Within MACE-MPA-0 (machine-learned potential), Cd3MgO8Zn4 in P3m1 (ε_biax = -1% in the (0001) plane) is found to have a strain-induced change in total energy of 1.348 meV/atom and an average in-plane stress (tensile positive) of -1.558 GPa.

Within DFT (LDA), AsBr3Mg2Pb in P4/mmm (with the lattice vectors of Mg2PbPBr3) is found to have a DOS within ~0.2 eV of E_F of 0.139 states/eV per atom.

Within MACE-MPA-0 (machine-learned potential), LaSi4Ti3 in Pm (ε_biax = -3.6% in the (010) plane) is found to have an average volume per atom of 17 Å³/atom.

Within DFT-PBEsol, CFeRuS in Pmn21 is found to have an average volume per atom of 11 Å³/atom.

Within DFT (r2SCAN), O7SnV3 in P21/m is found to have a total magnetic moment per atom of 0.3 μ_B/atom.

GaInN2 in P3m1 (ε = +1% along [0001], all other strain components zero) was studied in DFT-PBEsol, where its strain-induced change in total energy equals 0.992 meV/atom and its uniaxial stress (tension positive) equals 3.079 GPa.

Within DFT (LDA), L10 FeNi (ε_biax = +1.2% in the (001) plane) is found to have a total magnetic moment per atom of 1.6 μ_B/atom. Experimentally, unstrained FeNi (alloy, Fm-3m) has a saturation moment per atom of 1.64 μB (magnetic induction).

Mg3FeSi2O8 in Pmc21 was studied in PBEsol0, where its total magnetic moment per atom equals 0.3 μ_B/atom.